With LDA, we obtain for a neutral Ti interstitial in Ti3Ag (P63/mmc) (24-atom cell) an electronic density of states near the Fermi level (within about 0.4 eV) of 1.254 states/eV per atom.
With r²SCAN+D3(BJ), we obtain for a two-dimensional structure of ordered SnS1.5Se0.5 (Cm) (2-layer slab) a theoretical E_g^dir of 1.424 eV.
Calculations on a neutral silicon vacancy defect (site 1 of 5) in ordered Sn0.375Si0.625 (P1) (silicon-rich, 32 atoms/cell) with PET-OMat-S (machine-learned potential) yield a formation energy of 0.19 eV.
With r2SCAN, we obtain for gallium substituting for zinc in Al2ZnO4 spinel (Fd-3m) (doped with 12.5% gallium) (remark: doubtful) a total spin magnetic moment of the cell of 0.481 μ_B and a max. atomic spin moment m_s of 0.136 μ_B.
With HSEsol, we obtain for the (11-20) surface of YCuOS (R3m) (11.4-Å-thick slab) a theoretical band gap E_g of 2.59 eV.
Calculations on a neutral sulfur-on-selenium antisite defect in ZrSSe (P3m1) (27-atom supercell, elemental reference states) with PBE+D3(BJ) yield a formation energy of -0.49 eV.
With PBEsol, we obtain for the (001) surface of WGe2 (I4/mmm) (16.4-Å-thick slab) an electronic density of states near the Fermi level (within about 0.2 eV) of 0.624 states/eV per atom.
Calculations on a two-dimensional structure of Bi3Sb3SeS2Te6 with LDA (remark: doubtful) yield an electron affinity χ of 4.34 eV.
With r2SCAN, we obtain for ilmenite-type SnMgO3 (R-3) an atomic volume of 11.3 Å³ per atom.
With r²SCAN+D3(BJ), we obtain for the (11-20) surface of Ga3PAs2 (P3m1) (3.9-Å-thick slab) (remark: doubtful: it includes the strain energy of another functional's geometry) a specific surface energy of 0.73 J/m2.
With PBEsol, we obtain for tungsten substituting for titanium (site 2 of 2) in ordered Hf0.4Ti0.6C (R-3m) (doped with 11.1% tungsten) an electronic density of states near the Fermi level (within about 0.4 eV) of 0.216 states/eV per atom.
Calculations on the (100) surface of NiIrRuSi6 (Imm2) (7.8-Å-thick slab) with PBE yield an electronic density of states near the Fermi level (within about 0.2 eV) of 0.365 states/eV per atom.
Calculations on the (110) surface of L10 NiCu (P4/mmm) (10.5 Å film) with WC yield an electronic density of states near the Fermi level (within about 0.2 eV) of 1.665 states/eV per atom.
Calculations on the (11-20) surface of Y4LaN5 (R-3m) (3.5-Å-thick slab) with r²SCAN+rVV10 yield a theoretical E_g^dir of 1.011 eV.
Calculations on a (001)-oriented slab of IrBa2O4 (thickness: approx. 13 Å, indexing: ordered cell) with PBEsol yield an electronic density of states near the Fermi level (within about 0.2 eV) of 0.493 states/eV per atom.
With PBE+D3(BJ), we obtain for the (100) surface of HgK2O2 (I4/mmm) (3.9-Å-thick slab) an ionisation energy of 2.74 eV.
With LDA, we obtain for the (010) surface of Ge2N2O (Cmc21) (8.7-Å-thick slab) a theoretical E_g^dir of 1.664 eV.
With PET-OMAD-S (machine-learned potential), we obtain for 2H-SiC an atomic volume of 10.4 Å³ per atom. When SiC (P63mc) is measured, the volume is 10.34 Å³/atom (diffraction).
Calculations on a neutral native magnesium interstitial in ordered Mg0.4Zn0.6O (R3m) (30-atom supercell, elemental reference states) with PBE yield a formation energy of 0.74 eV.
With revPBE, we obtain for the (11-20) surface of ordered Ge0.75Si0.25 (P3m1) (6.0 Å thick hydrogen-passivated film) an ionisation energy of 4.96 eV.
With PBE, we obtain for ordered In0.8Al0.2As (Cm) an enthalpy of formation of -0.29 eV/atom.
Calculations on the (11-20) surface of Cd4SeTe3 (R3m) (4.6 Å film) with PET-MAD-S 1.6 (machine-learned potential) yield a specific surface energy of 0.24 J/m2.
Calculations on the (001) surface of HfTiO4 (P21) (5.0 Å film) with PBE yield a theoretical band gap E_g of 2.66 eV. As measured, HfTiO4 (orthorhombic, Pbcn) has an optical gap of 3.42 eV (film, annealed, indirect allowed transition, XPS Hf:Ti 0.38:0.62, optical absorption).
Calculations on a neutral Te interstitial in W2Se3Te (P-3m1) (36-atom cell) with rVV10 yield a largest host-atom relaxation distance of 1.929 Å.
Calculations on PtSn3S3Se3Te2 (Pm) with MACE-MPA-0 (machine-learned potential) (remark: doubtful: it relaxed to a cell whose proportions differ from the given one's by over 8%) yield a frequency of the highest optical mode at Γ in the computed cell of 303.1 cm-1.
With LDA, we obtain for a neutral thorium vacancy defect in ThCl4 (I41/amd) (cell size N_atoms = 30) (remark: doubtful: the cell, or its vacuum, may be too small for this result) a theoretical widest DOS gap near the Fermi level E_F of 1.781 eV and a theoretical E_LUMO − E_HOMO of 1.658 eV.
Calculations on SnInAu6 (P4/mmm) with PBEsol (remark: doubtful: the k-mesh, or the interpolation on it, may be too coarse) yield an a-axis lattice constant of 4.180 Å and a cell parameter along the c axis of 8.337 Å.
Calculations on the (0001) surface of C40 CrSi2 (P6222) (4.2-Å-thick slab) with BLYP (remark: doubtful) yield a work function φ of 3.95 eV. Experimentally, CrSi2 (C40, P6222) has a work function of 3.9 eV.
With PBEsol, we obtain for rock salt ZnO an atomic volume of 9.7 Å³ per atom. Experiment gives ZnO (P63mc) a volume of 11.90 Å³/atom (298 K, diffraction).
With PBEsol+D3(BJ), we obtain for a neutral Al-on-Ga antisite in GaAl2N3 (P3m1) (under +2% of biaxial strain in the (0001) plane ({111} on the underlying cubic axes), 24-atom cell) a theoretical widest DOS gap near the Fermi level E_F of 2.885 eV and a theoretical E_LUMO − E_HOMO of 2.885 eV. When GaAl2N3 (alloy, P63mc) is measured, the band gap is 4.87 eV (film, optical transmittance and reflectance).
With LDA, we obtain for trigonal Te (P3121) an atomic volume of 32.1 Å³ per atom. Experiment gives it a volume of 34.00 Å³/atom (diffraction).
Calculations on yttrium substituting for protactinium in rock salt PaN (1 of 27 replaced) with r2SCAN yield an electronic density of states near the Fermi level (within about 0.4 eV) of 0.614 states/eV per atom.